Simulation summary

formula; space group; functional; spin splitting at the conduction edge in HSE06 [meV]; band gap with spin-orbit coupling in HSE06 [eV]; spin splitting at the valence edge in HSE06 [meV]; linear coefficient of the valence edge's spin splitting in HSE06 [eV Å]; linear coefficient of the conduction edge's spin splitting in HSE06 [eV Å]; excess of the least direct gap over the band gap with spin-orbit coupling in HSE06 [eV]; expt.
tetragonal TlS; I4/mcm; HSE06 with spin-orbit coupling; 0.000; 1.04; 0.000; 0.00; 0.00; 0.21; band gap = 0.96 eV (single crystal, thermal gap from intrinsic conductivity normal to the cleavage plane)